DFT results

With LDA, we obtain for SiP (silicon phosphide) (P-3m1, trigonal) ((0001) biaxial strain, ε = +1%) a computed band gap of 0.00 eV. In experiments on unstrained SiP (Cmc21), the band gap is 1.71 eV.
Calculations on α-tin (Fd-3m, cubic) (uniaxially strained by -0.8% along [001]) with TM yield a computed band gap of 0.00 eV. In experiments on unstrained Sn (Fd-3m), the band gap is 0 eV (at an unstated temperature).
With GGA-PBEsol, we obtain for Rb4Sn3GeSb2Bi2 (Cm, monoclinic) (remark: doubtful: the gap is so narrow that the bands may be crossed or inverted) a computed band gap of 0.14 eV.
Calculations on beta-AuSe (C2/m) (+1.5% uniaxial strain along [001], other dimensions held) with r2SCAN+D3(BJ)-ATM+SOC (remark: doubtful: so small a gap may close between the k-points) yield a computed band gap of 0.07 eV. In experiments on unstrained AuSe (α, C2/m), the band gap is 0.6 eV (bulk).
Calculations on In2ZnS2Se2 (P1, triclinic) with optB88-vdW+U yield a computed band gap of 1.21 eV.
With r²SCAN, we obtain for CuAu3La2 (Pmm2, orthorhombic) a computed band gap of 0.00 eV.
With LC-ωPBE, we obtain for Ga2AlN3 (I-4m2) (+0.8% uniaxial strain along [110]) a computed band gap of 9.25 eV. In experiments on Ga2AlN3 (alloy, P63mc), the band gap is 4.09 eV (film, photoluminescence peak).
Calculations on ZnBa2O3 (Pnma, orthorhombic) (using the Sr2ZnO3 cell parameters) with r2SCAN50 yield a computed band gap of 7.12 eV.
With r²SCAN, we obtain for SrAg2GeSi (Fmm2) a computed band gap of 0.00 eV.
Calculations on Cd2MgAsClI2 (Pm, monoclinic) (using the MgZn2AsClI2 cell parameters) with GGA-PBEsol yield a computed band gap of 0.79 eV.
Calculations on InHgPSe (R3m, rhombohedral) with TM (remark: doubtful: the gap is so narrow that the bands may be crossed or inverted) yield a computed band gap of 0.11 eV.
With r2SCANh, we obtain for Al3NP2 (P-4m2) (+3% uniaxial strain along [001], other dimensions held) a computed band gap of 1.11 eV.
Calculations on Ca2V2O7 (P-1) (+3% uniaxial strain along [010], other dimensions held) with r2SCAN+D3(BJ) yield a computed band gap of 3.18 eV. Experimentally, unstrained Ca2V2O7 (P-1) has a band gap of 2.67 eV (powder, UV-visible absorption edge).
Calculations on Ni2PtFe3 (Cmmm, orthorhombic) with PBEsol+DMFT yield a computed band gap of 0.00 eV.
Calculations on CsKGa2S4 (I422) with DD-PBE0+SOC yield a computed band gap of 4.54 eV.
With GGA-PBEsol, we obtain for YLaSeS (R3m, rhombohedral) a computed band gap of 0.00 eV.
With HSE06+D3(BJ), we obtain for As4Se4I3Br (Cm, monoclinic) a computed band gap of 1.58 eV.
With HSE, we obtain for InNiAu (F-43m, cubic) (using the AuAgIn cell parameters) a computed band gap of 0.00 eV.
Calculations on PdGeF6 (R-3m, rhombohedral) with HSE yield a computed band gap of 2.72 eV.
With M05-2X, we obtain for In2CuAgS4 (I-4, tetragonal) a computed band gap of 3.79 eV.
Calculations on BiSb5O8S (P1) with DD-r2SCANH yield a computed band gap of 2.91 eV.
Calculations on CaSrBaS3 (C2/m, monoclinic) with GGA-PBEsol yield a computed band gap of 2.08 eV.
With HISS, we obtain for NbMnSc2O7 (Cm, monoclinic) a computed band gap of 4.71 eV.
With DD-RSH-CAM, we obtain for LaZrSbO6 (P312) a computed band gap of 6.57 eV.